DFT results

## Ba3B2N4 (space group P212121), +2.4% biaxial strain in the (001) plane, other dimensions held
DFT-PBEsol results
remark: doubtful
reciprocal of the direction-averaged inverse hole effective mass: 4.415 m₀
energy difference ΔE with respect to the unstrained lattice: 8.667 meV atom⁻¹

## Sn5Ge4C (space group R3m)
GFN1-xTB (tight binding) results
elastic tensor component C44: 17.40 GPa

## monoclinic BiSbTe3 (space group No. 10), +2% uniaxial strain along [010]
PBE+D3 results
calculated electronic band gap: 0.2 eV

## B-Nb2O5 (space group C2/c), +1.6% uniaxial strain along [010]
DFT-PBEsol results
V/N: 12 Å³/atom
experimental value: unstrained Nb2O5 (C2/c): volume 11.91 Å³/atom (diffraction)